{"compound": "zinc-blende GaP", "space_group": "F-43m", "method": "PBE0", "elastic stiffness coefficient c33 [GPa]": 143, "elastic stiffness coefficient c44 [GPa]": 73.4, "elastic stiffness coefficient c66 [GPa]": 73.4, "experimental value": "C44 = 70.33 GPa (single crystal, 300 K)"}
{"compound": "cubic BaZrO3", "space_group": "Pm-3m", "method": "r²SCAN", "highest Γ phonon frequency (with NAC) [cm^-1]": 691}
{"compound": "Pr₃Ga₃Ge₂O₁₀S₃", "space_group": "P6̄2c", "method": "GGA-PBEsol", "volume [Å³ per atom]": 15.4}
{"compound": "TiBe12", "space_group": "I4/mmm", "method": "r²SCAN+D4", "formation enthalpy [eV per atom]": -0.16}
{"compound": "FeGe(OH)₆", "space_group": "P1", "method": "GGA-PBEsol", "computed E_gap [eV]": 0.07}
{"compound": "L21 Pd₂ZrIn", "method": "HSE06", "a-axis lattice constant [Å]": 6.582, "experimental value": "a = 6.536 Å (L2_1 Heusler, polycrystal, powder XRD)"}
{"compound": "ZnBr2", "space_group": "I41/acd", "method": "HSEsol", "volume [Å³ per atom]": 31.7, "experimental value": "volume = 29.42 Å³/atom (diffraction)"}
{"compound": "Ba(IO₃)₂·H₂O", "space_group": "C2/c", "method": "HSE06+D3", "computed E_gap [eV]": 5.25}
{"compound": "chromium dichloride", "space_group": "Pnnm", "method": "r²SCAN-L", "remark": "in its own antiferromagnetic order", "magnetization M [μB/atom]": 0.00}
{"compound": "Rb₂CuVS₄", "space_group": "Fddd", "system": "geometry from r2SCAN plus rVV10 nonlocal correlation", "method": "HLE17", "computed smallest valence-to-conduction band separation at the same k-point [eV]": 1.64}
{"compound": "permingeatite (Cu₃SbSe₄)", "method": "r²SCANh", "a-axis lattice constant [Å]": 5.653, "length of lattice vector c [Å]": 11.277, "experimental value": "a = 5.645 Å (famatinite)"}
{"compound": "Co₂Al₅", "space_group": "P6₃/mmc", "method": "optB88-vdW", "magnetization M [μB/atom]": 0.00}
{"compound": "NaCl-type sodium bromide", "method": "revPBE", "bulk modulus B [GPa]": 16, "experimental value": "bulk modulus = 20.3 GPa (isothermal, static compression)"}
{"compound": "MAX-phase Ti₂GeC", "method": "r²SCAN+D3", "a-axis lattice constant [Å]": 3.066, "length of lattice vector c [Å]": 12.849, "experimental value": "a = 3.078 Å (powder)"}
{"compound": "BiSeI", "space_group": "Pnma", "system": "on the r2SCAN+rVV10 structure", "method": "HISS", "computed E_gap [eV]": 2.41, "experimental value": "optical gap = 1.3 eV (light polarised E parallel to c)"}
{"compound": "PdCrO₂ delafossite", "method": "r²SCAN", "a-axis lattice constant [Å]": 2.920, "length of lattice vector c [Å]": 18.167, "experimental value": "a = 2.923, c = 18.093 Å (delafossite, 300 K, hexagonal setting, synchrotron X-ray powder diffraction)"}
{"compound": "MgNi₃C", "space_group": "Pm3̄m", "method": "HSE06", "a-axis lattice constant [Å]": 3.777, "experimental value": "a = 3.806 Å (cubic antiperovskite, powder)"}
{"compound": "brucite (MDH)", "method": "LDA", "volume [Å³ per atom]": 7.4, "experimental value": "volume = 8.15 Å³/atom (diffraction)"}
{"compound": "rock-salt CrN", "space_group": "Fm-3m", "system": "on the r2SCAN structure", "method": "PBE0", "computed smallest valence-to-conduction band separation at the same k-point [eV]": 2.54}
{"compound": "calcium diiodide", "space_group": "P3̄m1", "method": "LAK", "a-axis lattice constant [Å]": 4.548, "length of lattice vector c [Å]": 7.064, "experimental value": "a = 4.48, c = 6.96 Å (diffraction)"}
{"compound": "manganosite (manganous oxide)", "method": "GGA-PBE", "highest Γ phonon frequency (with NAC) [cm^-1]": 427, "experimental value": "zone-centre LO phonon = 550 cm⁻¹ (rocksalt, 298 K, IR reflectance)"}
{"compound": "CdI2-type vanadous chloride", "space_group": "P3̄m1", "method": "r²SCAN", "spin moment of vanadium [Bohr magnetons]": 2.44}
{"compound": "half-Heusler MnNiSb", "method": "revPBE+D3", "remark": "D3 may have made this false", "formation enthalpy [eV per atom]": -0.21}
{"compound": "chromium(III) sulphate", "space_group": "R3̄", "method": "PBE+U", "volume [Å³ per atom]": 12.9, "experimental value": "volume = 12.30 Å³/atom (diffraction)"}